First-principles data

When Ga2Al2AsSb3 (space group Fmm2) (Amm2 order) is calculated with DFT-LDA (remark: doubtful: it includes the strain energy of another functional's geometry), the enthalpy of formation is -0.19 eV per atom.
When BaCoNi3O8 (space group R-3m) is calculated with HSE, the density of states within about 0.4 eV of the Fermi energy is 0.200 states/eV per atom, the degree of spin polarisation around EF is 100 % and the largest local magnetic moment (spin contribution) is 0.463 μ_B.
Experiment gives unstrained SrTiO3 (perovskite, Pm-3m) a band gap of 3.25 eV (indirect). When cubic SrTiO3 (-2.4% biaxial strain in the (111) plane) is calculated with HSE, the calculated energy gap is 3.33 eV.
When S (space group P3221) (+1.5% biaxial strain in the (11-20) plane) is calculated with TASK, the direction-averaged hole mass mh (harmonic mean) is 1.573 m0.
We ran HSE on MgPd5Al2 (space group I4/mmm) and found that its volume is 14.8 Å3/atom.
We ran GGA-PBEsol on Ba2 Ca2 Cd1 Zn1 (space group Amm2) and found that its volume is 38.3 Å3/atom.
We ran GGA-PBEsol on Co1 Ge1 Ni2 (space group P4/mmm) and found that its enthalpy of formation is -0.25 eV per atom.
We ran optB88-vdW on Cd1 Pd8 (space group I4/mmm) and found that its density of states within about 0.2 eV of the Fermi energy is 1.354 states/eV per atom.
We ran SevenNet-0 (machine-learned potential) on Cl6 Ga1 Sb1 (space group R-3) and found that its K0 is 16 GPa.
We ran SCAN on O10 Sr4 Zr3 (space group I4/mmm) (+1% uniaxial strain along [100]) and found that its electron band mass is 0.54 m0.
We ran rev-vdW-DF2 on beta-GaSe (+2% uniaxial strain along [11-20]) and found that its ΔE vs. the undeformed cell is 2.348 meV per atom and its tension-positive uniaxial stress is 1.552 GPa.
In the lab, unstrained GdVO4 (I41/amd) shows a volume of 13.63 Å³/atom (diffraction). We ran PET-OMat-S (machine-learned potential) on zircon-type GdVO4 (-1.5% biaxial strain in the (100) plane) and found that its volume is 13.9 Å3/atom.
We ran MACE-MPA-0 (machine-learned potential) on Sc3Sb2Bi (space group P63/mmc) (remark: without LO-TO splitting) and found that its highest optical phonon frequency at Γ is 226 1/cm.
We ran HSE on Ge2 Ni2 Pd1 Ti1 (space group P4mm) and found that its volume is 13.9 Å3/atom.
When Co2 Fe5 Ni5 (space group C2/m) is calculated with optPBE-vdW, the total magnetic moment per atom is 1.60 Bohr magnetons per atom.
We ran optB88-vdW on Sr2IrPt3In4 (space group P-4m2) (at 6 GPa) and found that its calculated energy gap is 0.00 eV.